First-principles data

rhombohedral Al3As4Ga4Sb3 (R3m, #160) was studied in PET-MAD-S 1.6 (machine-learned potential), where its wavenumber of the lowest-lying optical phonon at the Brillouin zone centre (negative if imaginary) equals 30.80 cm-1.
Within MACE-MPA-0 (machine-learned potential), chalcopyrite copper gallium selenide ((001)-plane biaxial strain: +1%) is found to have a mean atomic volume of 22.9 A^3/atom. Experiment gives unstrained CuGaSe2 (I-42d) a volume of 21.76 Å³/atom (293 K, diffraction).
cubic ordered KTa0.5Nb0.5O3 (Fm-3m, #225) ((001)-plane biaxial strain: -0.8%) was studied in DFT-PBE, where its mean atomic volume equals 12.9 A^3/atom.
Within r2SCAN+D3(BJ), trigonal Al3As2Sb (P3m1, #156) (+1.5% [0001] uniaxial strain) is found to have an E_strained − E_unstrained of 2.183 meV per atom and a tension-positive uniaxial stress of 1.889 GPa.
indium(III) arsenide (shear strain of +2.25% between the [001] and [110] directions) was studied in PET-OMat-S (machine-learned potential), where its E_strained − E_unstrained equals 1.612 meV per atom and its τ_shear equals 0.773 GPa.
Within DFT-PBEsol, orthorhombic ordered PtGe0.5Si0.5 (Pmc21, #26) is found to have a lattice parameter a of 3.653 Å, a lattice parameter b of 6.023 Å, a cell length c of 5.666 Å, a calculated density of 13.08 g/cm3, a mean nearest-neighbor separation of 2.442 Å and a shortest Ge–neighbor distance in the first coordination shell of 2.495 Å.
rhombohedral Ga2InO6Sc (R3, #146) ((0001)-plane biaxial strain: +1.5%) was studied in MACE-MPA-0 (machine-learned potential), where its mean atomic volume equals 11.5 A^3/atom.
Within DFT-r2SCAN, orthorhombic ordered Zr0.5Ti0.5TaSi2 (Pmm2, #25) (remark: doubtful: the k-mesh, or the interpolation on it, may be too coarse) is found to have a N(E) within ~0.2 eV of EF of 0.409 states/eV per atom.